{"compound": "CuAlSi2P4", "space_group": "I-42m", "method": "HSE06+D3", "enthalpy of formation [eV atom⁻¹]": -0.34}
{"compound": "triclinic Se8S", "space_group": "P1", "method": "r2SCAN", "bulk elastic modulus [GPa]": 13}
{"compound": "monoclinic Hf4Te3Se5", "space_group": "Pm", "method": "r2SCAN", "enthalpy of formation [eV atom⁻¹]": -1.35}
{"compound": "galena (lead sulfide)", "method": "r2SCAN+rVV10", "enthalpy of formation [eV atom⁻¹]": -0.67, "experimental value": "formation enthalpy = -0.518 eV/atom (298 K)"}
{"compound": "Li3CaHf12N16", "space_group": "Im-3m", "method": "r2SCAN", "ρ [g/cc]": 11.18, "formation energy ΔE_cp relative to the most competing phases [meV/atom]": 51, "cohesive energy [eV atom⁻¹]": 6.78, "DOS at E_F [per eV per atom]": 0.11}
{"compound": "Ga5Se8", "space_group": "F-43m", "method": "r2SCAN+rVV10", "enthalpy of formation [eV atom⁻¹]": -0.49}
{"compound": "SrPb3Mn4S4Br8", "space_group": "Pm", "method": "r2SCAN+U+rVV10", "maximum local moment m_max [μB]": 4.43, "saturation magnetic polarisation J_s [T]": 0.00, "E(lowest non-FM order) − E(FM) [meV per magnetic atom]": -12}
{"compound": "KCo2S2", "space_group": "I4/mmm", "system": "double counting: fixed, bands: r2scan, kelvin: 600, wavelength: 5000", "method": "r2SCAN+DMFT at 600 K with no U on the anions and a fixed double counting, paramagnetic, from the conductivity under 0.5 eV", "effective plasma frequency ω_p from the DMFT optical spectral weight below 0.5 eV [eV]": 2.75}
{"compound": "hexagonal KAgMo6S6(11-20) surface", "space_group": "P-6", "method": "r2SCAN", "surface energy per unit area [J m⁻²]": 0.26}
{"compound": "zircon-type hafnium silicate", "system": "temperature: 300", "method": "r2SCAN", "c-axis κ_lat at 300 K from first-principles Boltzmann transport (r²SCAN) [W m-1 K-1]": 22.20, "r2SCAN lattice thermal conductivity to linear CTE ratio κ_L/α at 300 K [MW/m]": 7.23, "experimental value": "thermal conductivity = 11 W/(m K) (polycrystal, 295 K)"}
{"compound": "orthorhombic In2S3 (indium sulfide)", "space_group": "Fddd", "system": "temperature: 300", "method": "derived from AMSET without the carriers' screening of phonons (r2SCAN's bands fitted to HSE06's, with spin-orbit coupling), and from the phonons' Boltzmann equation (r2SCAN)", "peak n-type ZT at 300 K with the calculated lattice thermal conductivity": 0.12}
{"compound": "tetragonal Sc2CuN", "space_group": "P4/nmm", "method": "r2SCAN", "enthalpy of formation [eV atom⁻¹]": -1.19}
{"compound": "orthorhombic Ca2HgAsP", "space_group": "Cmc21", "method": "HSE06", "calculated energy band gap [eV]": 1.03}
{"compound": "trigonal NbTcGa2Al8", "space_group": "P312", "method": "r2SCAN", "elastic shear modulus [GPa]": 91, "Young's modulus [GPa]": 219}
{"compound": "rhombohedral Ga4Al5", "space_group": "R-3m", "method": "r2SCAN", "magnetic moment [μB per atom]": 0.00}
{"compound": "ScRh(BO3)2", "space_group": "R-3", "method": "r2SCAN", "enthalpy of formation [eV atom⁻¹]": -2.50}
{"compound": "monoclinic YAl3(BO3)3(OH)3", "space_group": "Cc", "method": "r2SCAN+rVV10", "calculated min. direct gap [eV]": 6.15}
{"compound": "orthorhombic PtSn3O8", "space_group": "Cmmm", "system": "temperature: 300, mass of: O, mass: 32.3", "method": "Boltzmann equation in r2SCAN, with O's mass set to 32.3", "r2SCAN Boltzmann-transport lattice thermal conductivity κ_lat at 300 K, averaged over x, y and z, with the mass of one element artificially changed [W m-1 K-1]": 28.39, "phonon thermal conductivity κ_ph in the highest-κ direction at 300 K, from the Boltzmann equation with r2SCAN and a modified mass for one element [W m-1 K-1]": 38.18, "lattice thermal conductivity along the least conductive direction at 300 K (BTE, r2SCAN, one element's atomic mass modified) [W m-1 K-1]": 23.09, "ratio of maximum to minimum directional lattice thermal conductivity at 300 K from the Boltzmann transport equation with r2SCAN and an altered atomic mass for one element": 1.65, "direction-averaged κ_L at 300 K without isotope scattering (r2SCAN phonon BTE, modified atomic mass for one element) [W m-1 K-1]": 29.01, "average phonon linewidth-to-frequency ratio at 300 K from the r2SCAN Boltzmann transport equation with the mass of one element modified [%]": 0.67}
{"compound": "rhombohedral YTh3C2As2", "space_group": "R-3m", "method": "linear response in r2SCAN", "electron-phonon mass enhancement parameter λ at the r2SCAN level": 0.44}
{"compound": "triclinic Gd5Sc3O12", "space_group": "P-1", "method": "r2SCAN", "ρ [g/cc]": 7.05, "formation energy ΔE_cp relative to the most competing phases [meV/atom]": 43, "cohesive energy [eV atom⁻¹]": 7.05}
{"compound": "HgZnSnS4", "space_group": "I-4", "system": "(100) surface", "method": "r2SCAN+rVV10", "surface energy per unit area [J m⁻²]": 0.46}
{"compound": "monoclinic TaNb2VIr4Ge4", "space_group": "Pm", "method": "r2SCAN, with independent particles", "optical constant k of the film at 365 nm": 2.65, "film refractive index at 365 nm": 2.98}
{"compound": "orthorhombic Mn3Bi", "space_group": "Cmcm", "method": "r2SCAN", "maximum local moment m_max [μB]": 4.21, "saturation magnetic polarisation J_s [T]": 0.00, "absolute value of the spin polarization at E_F [%]": 0.00, "E(lowest non-FM order) − E(FM) [meV per magnetic atom]": -107}
{"compound": "monoclinic HfTiO4 (hafnium titanate)", "space_group": "P2/c", "method": "r2SCAN", "elastic shear modulus [GPa]": 68, "Young's modulus [GPa]": 179}
{"compound": "orthorhombic NbGaSi", "space_group": "Cmcm", "method": "PBEsol", "phonon-limited resistivity along the most conductive direction at 300 K [micro-ohm cm]": 9.85, "ratio of the resistivity along the least conductive direction to that along the most conductive": 2.68, "phonon contribution to the electrical resistivity at 77 K (Ziman formula) [micro-ohm cm]": 1.71, "temperature coefficient of the phonon-limited resistivity at 300 K [% per K]": 0.395, "Drude scattering time τ at 300 K [fs]": 26.2, "unscreened plasma energy ħω_p calculated with the PBEsol functional [eV]": 3.37}
{"compound": "CaBeAlSiSb", "space_group": "P3m1", "method": "r2SCAN", "magnetic moment [μB per atom]": 0.00}
{"compound": "monoclinic K2Cr3Hf4Si3O24", "space_group": "C2", "method": "PBE0", "calculated energy band gap [eV]": 3.88}
{"compound": "tetragonal GaHf2NbO8", "space_group": "I-42m", "method": "PBEsol", "enthalpy of formation [eV atom⁻¹]": -2.92}
{"compound": "trigonal Cs4BaSr3Sb3AsO12", "space_group": "P3", "method": "r2SCAN", "ρ [g/cc]": 4.86, "formation energy ΔE_cp relative to the most competing phases [meV/atom]": -9, "cohesive energy [eV atom⁻¹]": 4.45}
{"compound": "orthorhombic PaTa2B3O12", "space_group": "Fddd", "method": "r2SCAN", "ρ [g/cc]": 7.92, "formation energy ΔE_cp relative to the most competing phases [meV/atom]": 48, "cohesive energy [eV atom⁻¹]": 7.17}
{"compound": "rhombohedral ScMnCo4Al2", "space_group": "R-3m", "method": "r2SCAN+DMFT at 600 K with a fixed double counting", "relative change in resistivity for a tenfold reduction in the assumed scattering rate [%]": 23, "paramagnetic PF (DMFT, 600 K) [μW/(cm K²)]": 1.2, "electronic contribution to the thermal conductivity of the paramagnetic phase at 600 K (DMFT) [W m-1 K-1]": 6.5}
{"compound": "trigonal Sc4Zr2Tc3Al3(01-13) surface", "space_group": "P-3m1", "method": "r2SCAN", "workfunction [eV]": 3.80}